DFT results

1. Sc2PO (space group R-3m): optB88-vdW density of states within about 0.2 eV of the Fermi level 0.372 states/eV per atom, mean Fermi velocity 5.182 10⁵ m/s
2. rhombohedral scandium bismuth selenide (Sc2BiSe) (space group R-3m): DFT-HSE06 elastic Debye temperature 300.8 K
3. C15 Pt2La: rVV10 volume 21.0 Å³/atom; vs experiment: volume = 19.63 Å³/atom (diffraction)
4. Na2BaSiSe4 (space group I-42m): PET-OMAD-S+D3(BJ) (machine-learned potential) volume 26.0 Å³/atom